DFT results

Calculations on La4PdPt3Si4 (P1) (P1 order) with r2SCAN-L (remark: doubtful: it includes the strain energy of another functional's geometry) yield an E_form of -1.12 eV atom⁻¹.
With r2SCAN+D3(BJ)-ATM, we obtain for C7H4BrNO (P2_1) an E_form of -0.02 eV atom⁻¹.
With HSE06, we obtain for TaNbPt2Se6Te2 (P3m1) (remark: doubtful: it includes the strain energy of another functional's geometry) an E_form of -0.57 eV atom⁻¹.
With rev-vdW-DF2, we obtain for CoRuBr6 (C2/m) (remark: doubtful) an E_form of -0.47 eV atom⁻¹.
Calculations on MgRhCo2C (P4/mmm) with SevenNet-0 (machine-learned potential) yield an E_form of -0.20 eV atom⁻¹.
Calculations on SbAlBP3 (Imm2) with PBEsol yield an E_form of 0.02 eV atom⁻¹.
With HSE06, we obtain for BaMn2Sn2 (I4/mmm) an E_form of -0.46 eV atom⁻¹.
With r²SCAN, we obtain for LuS (P6_3/mmc) an E_form of -2.08 eV atom⁻¹. Experiment gives LuS (Fm-3m) a formation enthalpy of -416.6 kJ/mol (powder, 298 K, Knudsen effusion mass spectrometry with Gibbs-Duhem integration).
Calculations on Ga7P2As3Sb2 (R3m) with r²SCAN yield an E_form of -0.36 eV atom⁻¹.
Calculations on Nb3Ru6AlAg2 (Immm) with HSE06 yield an E_form of -0.22 eV atom⁻¹.
With RPA@r2SCAN, we obtain for Ti2MoPt (P4/mmm) an E_form of -0.59 eV atom⁻¹.
With AM05, we obtain for Na2SeO4 (Cmcm) an E_form of -1.14 eV atom⁻¹. When Na2SeO4 (rhombic, Fddd) is measured, the formation enthalpy is -1101 kJ/mol, or -1.63 eV/atom (298 K).
With optB86b-vdW, we obtain for Na2FeH4 (I4/mmm) an E_form of -0.12 eV atom⁻¹.
With HSE06, we obtain for Be4CdTe5 (P3m1) (remark: doubtful: it includes the strain energy of another functional's geometry) an E_form of -0.44 eV atom⁻¹.
With MS2, we obtain for MnNiS2O8 (P-3m1) (remark: doubtful: it includes the strain energy of another functional's geometry) an E_form of -1.41 eV atom⁻¹.
With MACE-MPA-0 (machine-learned potential), we obtain for CaCdPH (P6_3mc) an E_form of -0.60 eV atom⁻¹.